When SnCdO2 (P4mm) is calculated with r2SCAN+D3(BJ), the mean atomic volume is 16.7 Å3/atom.

We ran rev-vdW-DF2 on CuSn2GeO4 (Cm) (at 2 GPa) and found that its mean atomic volume is 14.3 Å3/atom.

When h-BN (+1.5% strain applied along the [1-100] axis) is calculated with GW (G₀W₀@LDA), the calculated minimum direct band gap is 4.888 eV. Measurements on BN (hexagonal (layered), P63/mmc) find a smallest direct gap of 6.42 eV (film, 300 K, photocurrent excitation spectroscopy).

We ran GGA-PBE on klockmannite CuSe (P63/mmc) (under an applied pressure of 2.5 GPa) and found that its mean atomic volume is 20.1 Å3/atom. Experiment gives CuSe (P63/mmc) at ambient pressure a volume of 19.31 Å³/atom (diffraction).

When ordered In0.5Al0.5P (P-4m2) (+0.8% strain applied along the [001] axis) is calculated with GW (G₀W₀@PBE), the calculated band-gap energy is 2.22 eV. Experimentally, In0.5Al0.5P (alloy, F-43m) has a smallest direct gap of 2.69 eV (film, 5 K).

We ran HSE06@PBE on BaPbHfZrO6 (Pmmm) (+3% biaxial strain in the (001) plane) and found that its calculated minimum direct band gap is 5.052 eV.

We ran r2SCAN+rVV10 on MnAuSb (P4/nmm) (remark: not the ground state; doubtful) and found that its mean atomic volume is 22.4 Å3/atom. In experiments on MnAuSb (F-43m), the volume is 21.58 Å³/atom (diffraction).

When Ag2InGaO4 (C2/m) is calculated with r²SCAN, the formation enthalpy is -1.30 eV per atom.

When KCuMnS2 (I-4m2) is calculated with PW91 (remark: doubtful: it includes the strain energy of another functional's geometry), the formation enthalpy is -0.82 eV per atom.

We ran GGA-PBEsol on B2 CoFe and found that its density of states within about 0.2 eV of the Fermi energy is 0.825 states/eV per atom, its mean carrier speed at the Fermi energy is 3.618 10⁵ m/s, its spin polarization near the Fermi level is -62.20 % and its maximum local spin moment is 2.715 μ_B. Measurements on it find an ordered moment of 2.9 μB (for Fe, ordered alloy, neutron diffraction and magnetometer).

When PdAl (Pm-3m) (on the lattice of PdCu) is calculated with GGA-PBEsol, the mean nearest-neighbor separation is 2.571 angstrom and the ⟨d⟩ from the Al site to its 8 NNs is 2.571 angstrom.

We ran r²SCAN on Na2Mn2Si2O7 (Ama2) and found that its maximum local spin moment is 4.490 μ_B.

We ran rigid-ion Morse (force field) on SnGe2O6 (C222) (remark: without LO-TO splitting) and found that its highest Γ-point phonon frequency is 1036 cm^-1.

When ZnReS4 (P2/m) (under an applied pressure of 9 GPa) is calculated with GGA-PBEsol, the longest Re–neighbour distance in the first coordination sphere is 2.328 angstrom and the (V − V_0)/V_0 is -6.327 %.

We ran GGA-PBE on Al5GaSb6 (P31m) and found that its D_calc is 4.299 g/cm^3, its mean nearest-neighbor separation is 2.690 angstrom, its lattice parameter a is 7.599 angstrom, its cell length c is 7.224 angstrom and its ⟨d⟩ from the Sb site to its 4 NNs is 2.694 angstrom.

We ran GGA-PBE on Sc2InGaO6 (R3) (-1.5% (0001) biaxial strain) (remark: doubtful) and found that its reciprocal of the direction-averaged inverse hole effective mass is 1.950 m0.

We ran DFT-LDA on Al2B2N3Sb (R3m) and found that its density of states within about 0.2 eV of the Fermi energy is 0.102 states/eV per atom.

We ran GGA-PBEsol on Sn2PbZrO6 (Fm-3m) (remark: without LO-TO splitting) and found that its highest Γ-point phonon frequency is 800 cm^-1.

When La2BiO2 (I4/mmm) is calculated with MACE-MPA-0 (machine-learned potential), the formation enthalpy is -2.81 eV per atom.

When ordered FeSn0.25Ge1.75 (Amm2) (+2% biaxial strain parallel to (100), zero out-of-plane strain) is calculated with SevenNet-l3i5 (machine-learned potential), the energy relative to the unstrained structure is 8.859 meV/atom and the avg. in-plane stress (+ = tension) is 4.373 GPa.

When Sr2CuO2I2 (I4/mmm) (-2.4% uniaxial strain along [110]) is calculated with PBE+D3(BJ), the average strain perpendicular to the loading direction is 0.798 %.

We ran GGA-PBE on ScInAl2O6 (P-3m1) and found that its calculated minimum direct band gap is 2.974 eV.

We ran r²SCAN on ordered W0.5Mo0.5O3 (P4/mmm) (under an applied pressure of 2.5 GPa) and found that its mean atomic volume is 13.6 Å3/atom.

We ran GGA-PBE on TaVWC2 (R3m) and found that its density of states within about 0.2 eV of the Fermi energy is 0.603 states/eV per atom.